| formula | symmetry | case | lab value | theory | volume [Å³ per atom] |
|---|---|---|---|---|---|
| Ge2SbInS5 | P3m1 | - | - | r²SCAN+rVV10 | 22.1 |
| Al4MnOs | No. 123 | - | - | GGA-PBE | 16.9 |
| CsCl-type TiZn | - | - | - | WC | 14.9 |
| Al6N5P | P3m1 | -1% biaxial strain in the (0001) plane | - | PET-MAD-S 1.6 (machine-learned potential) | 11.5 |
| hexagonal-diamond Ge | P63/mmc | - | Ge (Fd-3m): volume 22.64 Å³/atom (298 K, diffraction) | GGA-PBE | 24.0 |
| potassium hexafluorotitanate (K2TiF6) | No. 164 | - | volume 14.63 Å³/atom (diffraction) | PET-OMat-S (machine-learned potential) | 15.6 |
| ordered CsCl0.5Br0.5 | No. 12 | - | - | PET-OMat-S (machine-learned potential) | 47.4 |
| H4Pb2CuO4Cl2 | P4mm | - | volume 14.63 Å³/atom (diffraction) | GGA-PBEsol | 14.3 |
| Ge6Si5Sn | No. 6 | under uniaxial strain of -0.8% in the [100] direction | - | r²SCAN | 22.3 |
| CLi | No. 71 | - | volume 11.99 Å³/atom (diffraction) | r²SCAN | 11.7 |
| ZnSnPSb | I212121 | - | - | GGA-PBE | 27.7 |
| F4InLi | No. 166 | P = 2.5 GPa | F4InLi (Pbcn) at ambient pressure: volume 11.54 Å³/atom (diffraction) | AM05 | 11.4 |
| AgCdHf2 | No. 99 | - | - | SCAN | 19.9 |
| Al2RuTiW | No. 107 | under uniaxial strain of -1% in the [100] direction | - | MACE-MPA-0 (machine-learned potential) | 14.9 |
| BaCd2P2 | No. 164 | - | - | GGA-PBE | 26.1 |
| HfS8Ti2Zr | No. 35 | - | - | GGA-PBE | 21.5 |
| hexagonal mercuric oxide | - | - | HgO (Imm2): volume 16.13 Å³/atom (diffraction) | MACE-MPA-0+D3(BJ) (machine-learned potential) | 16.8 |
| NbVO5 | Cm | -3.6% biaxial strain in the (001) plane | - | PET-MAD-S 1.6 (machine-learned potential) | 13.0 |
| ordered Na0.5Li0.5Cl | No. 38 | - | - | GGA-PBEsol | 20.3 |
| TiTaNbCo9 | P4mm | +3% biaxial strain in the (110) plane | - | SCAN | 11.9 |
| Ba4HfO6 | No. 167 | -0.5% (0001) biaxial strain | - | GGA-PBE | 18.4 |
| Zr2InS3 | P-3m1 | - | - | DFT-LDA | 20.0 |
| scheelite-type NaO4I | I41/a | at 12 GPa | NaO4I (I41/a) at ambient pressure: volume 14.18 Å³/atom (diffraction) | MACE-MPA-0 (machine-learned potential) | 11.6 |
| Zn2PCl | P3m1 | +2% biaxial strain in the (0001) plane | - | PBE+D3 | 22.9 |
| MgSnO2 | P4/nmm | - | - | DFT-LDA | 16.4 |
| HfO4Sn | No. 88 | - | - | revTPSS | 11.3 |
| CoMnNi3Pd3 | No. 99 | - | - | GGA-PBE | 13.0 |
| AlGaInP3 | No. 44 | -1% (001) biaxial strain | - | GFN1-xTB (tight binding) | 22.9 |
| ZrTiNbN3 | Imm2 | -0.8% biaxial strain in the (001) plane | - | MACE-MPA-0 (machine-learned potential) | 10.9 |
| hcp tantalum | No. 194 | - | Ta (P-421m): volume 18.44 Å³/atom (295 K, diffraction) | SevenNet-0 (machine-learned potential) | 18.8 |
| hafnium disulfide (HfS2) | No. 194 | - | - | r²SCAN+rVV10 | 22.2 |
| ordered Mg0.5Zn0.5O | No. 115 | - | - | DFT-LDA | 11.6 |